Computed values

- trigonal PbCd₂SSe₂ (P3̄m1, #164), +3.6% (0001) biaxial strain, out-of-plane dimension fixed: PET-MAD-S 1.6 (machine-learned potential) (remark: without LO-TO splitting) maximum zone-center phonon frequency (no LO-TO splitting) 195 1/cm
- lonsdaleite Ge, +1.2% biaxial strain parallel to (0001): GFN1-xTB (tight binding) (remark: without LO-TO splitting) maximum zone-center phonon frequency (no LO-TO splitting) 225 1/cm [measured: unstrained Ge (4-layer polytype, P63/mmc): highest zone-centre phonon 299 cm⁻¹ (powder, Raman)]
- Zn2SeTe (P3m1): MACE-MPA-0 (machine-learned potential) (remark: without LO-TO splitting) maximum zone-center phonon frequency (no LO-TO splitting) 189 1/cm
- trigonal V₆CN₂ (P312, #149): PET-MAD-S 1.6 (machine-learned potential) (remark: without LO-TO splitting) maximum zone-center phonon frequency (no LO-TO splitting) 691 1/cm
- GeSe, sheet: PBEsol (remark: without LO-TO splitting) maximum zone-center phonon frequency (no LO-TO splitting) 236 1/cm
- tetragonal Sn₄ZnS₅ (I4/mmm, #139): BLYP (remark: without LO-TO splitting) maximum zone-center phonon frequency (no LO-TO splitting) 334 1/cm
- orthorhombic SnSi₂Ge₃ (Imm2, #44), +1.2% biaxial strain parallel to (001): GFN1-xTB (tight binding) (remark: without LO-TO splitting) maximum zone-center phonon frequency (no LO-TO splitting) 344 1/cm
- Au3Cu3Sb2 (Pmm2): PET-OMat-S (machine-learned potential) (remark: without LO-TO splitting) maximum zone-center phonon frequency (no LO-TO splitting) 201 1/cm
- tetragonal PtAgGa₄ (P4/mmm, #123): SevenNet-l3i5 (machine-learned potential) (remark: without LO-TO splitting) maximum zone-center phonon frequency (no LO-TO splitting) 183 1/cm
- rhombohedral C (R3̄m, #166), +0.8% biaxial strain parallel to (0001): rev-vdW-DF2 (remark: without LO-TO splitting) maximum zone-center phonon frequency (no LO-TO splitting) 1515 1/cm [measured: unstrained C (diamond, Fd-3m): highest zone-centre phonon 1332 cm⁻¹ (single crystal, Raman)]
- wurtzite LiCl: PBE (remark: without LO-TO splitting) maximum zone-center phonon frequency (no LO-TO splitting) 358 1/cm [measured: LiCl (Fm-3m): highest zone-centre phonon 201 cm⁻¹ (film, far-infrared transmission)]
- Cd3Ag2Cu7 (P-4m2): PET-OMat-S (machine-learned potential) (remark: without LO-TO splitting) maximum zone-center phonon frequency (no LO-TO splitting) 192 1/cm